At the DFT (r2SCAN) level, Sr2Ca2Mg2As3P (space group Cm) shows a ρ$_{calc}$ of 3.559 g/cm³, a mean NN distance of 2.801 angstrom, a lattice parameter a of 16.99 angstrom, a lattice constant b of 4.362 angstrom, a c-axis lattice parameter of 7.047 angstrom and a ∠(a, c) of the conventional cell of 90.15 deg. According to DFT (PBEsol), BaCaAg$_{2}$Zn$_{2}$ (space group P$\bar{3}$m1) has a theoretical band gap of 0.00 eV. According to hybrid DFT (HSE06), orthorhombic Ba$_{2}$In$_{2}$O$_{5}$ (biaxial ε$_{∥}$ = +2%, (001) plane) has a theoretical band gap of 2.06 eV. Experiment gives Ba2In2O5 (Ima2) an optical gap of 2.94 eV (at an unstated temperature, by diffuse reflectance spectroscopy, on a polycrystal). According to rVV10, Pt3Te5Se (space group R3) has a density of states within about 0.4 eV of the Fermi energy of 0.407 states/eV per atom, a Hill-averaged shear modulus G$_{H}$ of 28.90 GPa, a Young's modulus (Voigt–Reuss–Hill average) of 73.55 GPa, a highest Γ-point phonon frequency of the simulation cell of 162.0 1/cm, an alloy formation enthalpy from the P$\bar{3}$m1 parent compounds PtSe$_{2}$ and PtTe$_{2}$ of 8.235 meV per atom and a ν$_{VRH}$ of 0.273. According to DFT (PBEsol), TiO2 (space group Pna21) (+1% uniaxial strain along [010]) has an ε(0) of 7.2. Experimentally, unstrained TiO2 (rutile, P42/mnm) has a static permittivity of 173 (single crystal, along the principal crystal axis). At the DFT (r2SCAN) level, Mg$_{2}$CdHgTe$_{4}$ (space group P3m1) ((0001) biaxial strain, ε$_{∥}$ = +2%, ε$_{⊥}$ = 0) (remark: without LO-TO splitting) shows an ω$_{max}$(Γ) of 254 1/cm. According to DFT (LDA), ZrTiSe$_{4}$ (space group P2/m) has a density of states within about 0.4 eV of the Fermi energy of 0.296 states/eV per atom. At the DFT (PBEsol) level, Ca$_{2}$Rh$_{3}$Co$_{2}$B$_{4}$ (space group Fmmm) (remark: without LO-TO splitting) shows an ω$_{max}$(Γ) of 722 1/cm. At the vdW-DF level, hcp Ti (biaxial ε$_{∥}$ = +1.2%, (10$\bar{1}$0) plane) shows a density of states within about 0.2 eV of the Fermi energy of 1.218 states/eV per atom, a Fermi-surface average of v$_{F}$ of 2.572 10⁵ m/s, a strain energy of 2.899 meV per atom and a mean biaxial stress (tension positive) of 2.017 GPa. At the DFT (r2SCAN) level, CaScLi$_{2}$Ga$_{2}$ (space group P$\bar{3}$m1) (biaxial ε$_{∥}$ = +1.5%, (0001) plane) shows an out-of-plane strain ε$_{⊥}$ for the (0001) orientation of -0.633 %. According to PET-OMAD-S (machine-learned potential), Cd3MgS2Te2 (space group R3m) has a Hill-averaged shear modulus G$_{H}$ of 14.48 GPa, a Young's modulus (Voigt–Reuss–Hill average) of 39.37 GPa, an elastic constant C$_{11}$ of 69.62 GPa, an elastic constant C$_{12}$ of 36.41 GPa, an elastic constant C$_{13}$ of 32.98 GPa and an elastic constant C$_{33}$ of 77.18 GPa. At the HSE12s+SOC level, Cs2Al2P2S (space group C2/m) (-1% biaxial strain in the (001) plane) shows a theoretical band gap of 2.54 eV. At the DFT (r2SCAN) level, In$_{3}$AlSb$_{3}$As (space group Cm) (ε_[100] = -1%, uniaxial) shows a lowest zone-center optical phonon frequency (negative if imaginary) of 48.14 1/cm. According to r²SCAN-L, ZrTiZn (space group P4/mmm) has an average volume per atom of 18.3 Å³ per atom. At the GW (G0W0 from r²SCAN) level, YAgZrS4 (space group Imma) shows a theoretical band gap of 1.52 eV. According to DFT (PBEsol), InSb ((001) biaxial strain, ε$_{∥}$ = +3%, ε$_{⊥}$ = 0) has a strain energy of 16.95 meV per atom and a mean biaxial stress (tension positive) of 2.454 GPa.